With r2SCAN+U, we obtain for Ni3MnO6 [Cmmm] a maximum local magnetic moment of 3.41 μ_B, a magnetization of 0.61 T, an absolute spin polarisation at the Fermi level of 100 % and an energy change from FM to the most stable non-FM ordering of 35 meV per magnetic atom.
With r2SCAN+U, we obtain for trigonal MnTi₂F₉ [P3̄m1, No. 164] (remark: the magnetic order is undecided) a maximum local magnetic moment of 4.24 μ_B, a magnetization of 0.38 T, an absolute spin polarisation at the Fermi level of 100 % and an energy change from FM to the most stable non-FM ordering of 1 meV per magnetic atom.
With r2SCAN, we obtain for Gd2CI [P63/mmc] a maximum local magnetic moment of 7.06 μ_B, a magnetization of 1.83 T, an absolute spin polarisation at the Fermi level of 31 % and an energy change from FM to the most stable non-FM ordering of 13 meV per magnetic atom.
With r2SCAN, we obtain for orthorhombic neodymium orthoferrite (remark: 4f moments left out) a maximum local magnetic moment of 3.80 μ_B, a magnetization of 0.00 T and an energy change from FM to the most stable non-FM ordering of -300 meV per magnetic atom. As measured, it has an ordered moment of 4.57 μB (for Fe, 43 K, neutron powder diffraction) and a saturation magnetisation of 0.0062 T (orthoferrite, weak net moment).
Calculations on tetragonal MnRhAl₂ [P4/mmm, No. 123] with r2SCAN yield a maximum local magnetic moment of 2.89 μ_B, a magnetization of 0.56 T, an absolute spin polarisation at the Fermi level of 14 % and an energy change from FM to the most stable non-FM ordering of 25 meV per magnetic atom.
Calculations on FeSbO4 [I41md] with r2SCAN+U yield a maximum local magnetic moment of 4.00 μ_B, a magnetization of 0.00 T and an energy change from FM to the most stable non-FM ordering of -102 meV per magnetic atom.
Calculations on Ce3GeTe2 [C2/m] with r2SCAN (remark: the magnetic order is undecided) yield a maximum local magnetic moment of 1.05 μ_B, a magnetization of 0.07 T, an absolute spin polarisation at the Fermi level of 17 % and an energy change from FM to the most stable non-FM ordering of -8 meV per magnetic atom.
With r2SCAN, we obtain for Y5Sn3 [P63/mcm] (remark: the magnetic order is undecided) a maximum local magnetic moment of 0.04 μ_B, a magnetization of 0.02 T, an absolute spin polarisation at the Fermi level of 1 % and an energy change from FM to the most stable non-FM ordering of 0.0 meV per magnetic atom.
With r2SCAN, we obtain for orthorhombic DyGa [Cmcm, No. 63] (remark: 4f moments left out) a maximum local magnetic moment of 0.09 μ_B, a magnetization of 0.06 T, an absolute spin polarisation at the Fermi level of 38 % and an energy change from FM to the most stable non-FM ordering of 8 meV per magnetic atom. Measurements on DyGa (Cmcm) find an ordered moment of 9.8 μB (for Dy, give or take 0.2, at 3 K, by neutron diffraction).
With r2SCAN, we obtain for trigonal Mn₂Fe₇ [P3̄m1, No. 164] a maximum local magnetic moment of 3.51 μ_B, a magnetization of 2.71 T, an absolute spin polarisation at the Fermi level of 64 % and an energy change from FM to the most stable non-FM ordering of 54 meV per magnetic atom.
Calculations on triclinic Nd₄NiMn₃O₁₂ [P1̄, No. 2] with r2SCAN+U (remark: 4f moments left out) yield a maximum local magnetic moment of 3.36 μ_B, a magnetization of 0.65 T and an energy change from FM to the most stable non-FM ordering of 16 meV per magnetic atom.
Calculations on rhombohedral Ag₆MoCl₁₂ [R3̄, No. 148] with r2SCAN (remark: the magnetic order is undecided) yield a maximum local magnetic moment of 0.59 μ_B, a magnetization of 0.00 T, an absolute spin polarisation at the Fermi level of 66 % and an energy change from FM to the most stable non-FM ordering of -1 meV per magnetic atom.
Calculations on tetragonal Mo₄N₃ [I4/mmm, No. 139] with r2SCAN yield a maximum local magnetic moment of 0.57 μ_B, a magnetization of 0.00 T, an absolute spin polarisation at the Fermi level of 0.00 % and an energy change from FM to the most stable non-FM ordering of -18 meV per magnetic atom.
Calculations on hexagonal GdZnGa [P6₃/mmc, No. 194] with r2SCAN yield a maximum local magnetic moment of 7.20 μ_B, a magnetization of 1.41 T, an absolute spin polarisation at the Fermi level of 2 % and an energy change from FM to the most stable non-FM ordering of 11 meV per magnetic atom.
Calculations on orthorhombic Ag₂HfF₇ [Cmcm, No. 63] with r2SCAN yield a maximum local magnetic moment of 0.63 μ_B, a magnetization of 0.00 T and an energy change from FM to the most stable non-FM ordering of -8 meV per magnetic atom.
Calculations on monoclinic Y₅Mo₂O₁₂ [C2, No. 5] with r2SCAN+U yield a maximum local magnetic moment of 0.71 μ_B, a magnetization of 0.05 T and an energy change from FM to the most stable non-FM ordering of 116 meV per magnetic atom.
With r2SCAN+U, we obtain for trirutile Cr₂TeO₆ a maximum local magnetic moment of 2.40 μ_B, a magnetization of 0.00 T and an energy change from FM to the most stable non-FM ordering of -25 meV per magnetic atom. As measured, Cr2TeO6 (P42/mnm) has an ordered moment of 2.45 μB (for Cr, 4.2 K).
Calculations on hexagonal Y₃Co₁₃B₂ [P6/mmm, No. 191] with r2SCAN yield a maximum local magnetic moment of 1.92 μ_B, a magnetization of 0.88 T, an absolute spin polarisation at the Fermi level of 67 % and an energy change from FM to the most stable non-FM ordering of 4 meV per magnetic atom.
Calculations on tetragonal TiV₂N [P4/nmm, No. 129] with r2SCAN yield a maximum local magnetic moment of 0.93 μ_B, a magnetization of 0.00 T, an absolute spin polarisation at the Fermi level of 0.00 % and an energy change from FM to the most stable non-FM ordering of -34 meV per magnetic atom.
Calculations on monoclinic CoSeO₄·H₂O [C2/c, No. 15] with r2SCAN+rVV10 yield a maximum local magnetic moment of 2.56 μ_B, a magnetization of 0.00 T and an energy change from FM to the most stable non-FM ordering of -12 meV per magnetic atom.
Calculations on monoclinic Ca₂FePdO₆ [P2₁/c, No. 14] with r2SCAN+U yield a maximum local magnetic moment of 3.57 μ_B, a magnetization of 0.00 T, an absolute spin polarisation at the Fermi level of 0.00 % and an energy change from FM to the most stable non-FM ordering of -47 meV per magnetic atom.
Calculations on monoclinic Cu₃TeS₂ [C2/m, No. 12] with HSE06 yield a maximum local magnetic moment of 0.18 μ_B and a magnetization of 0.06 T.
Calculations on tetragonal FeCuSb [P4/nmm, No. 129] with r2SCAN yield a maximum local magnetic moment of 2.82 μ_B, a magnetization of 0.64 T, an absolute spin polarisation at the Fermi level of 22 % and an energy change from FM to the most stable non-FM ordering of 17 meV per magnetic atom. Experiment gives it an ordered moment of 1.5 μB (for Fe, neutron powder diffraction) and a saturation moment per atom of 0.5667 μB (polycrystal, 2 K, SQUID magnetometry).
Calculations on monoclinic NiVO₄ [C2/m, No. 12] with r2SCAN (remark: the magnetic order is undecided) yield a maximum local magnetic moment of 0.90 μ_B, a magnetization of 0.18 T and an energy change from FM to the most stable non-FM ordering of 1 meV per magnetic atom.